First-principles data

With PBEsol, we obtain for PtIr3GeSi3 in Pm (+2.4% uniaxial strain along [010]) a d_max from Si to its first coordination shell of 2.869 Å and an average lateral strain of -0.798 %. Experiment gives LaAlO3 (Pm-3m) a volume of 11.08 Å³/atom (diffraction). Calculations on cubic lanthanum aluminium oxide in #221 with PBE yield a mean atomic volume of 11 Å³ per atom. With LDA, we obtain for rhombohedral TiNbCN in #160 an average DOS within approximately ±0.2 eV of the Fermi level of 0.338 states/eV per atom and an average vF of 6.382 10⁵ m/s. With SevenNet-0 (machine-learned potential), we obtain for tetragonal Zn3S2Te in #119 (biaxial ε∥ = -3%, (001) plane) an E(ε) − E(0) of 9.188 meV/atom and a mean in-plane stress σ∥ (positive = tensile) of -2.136 GPa.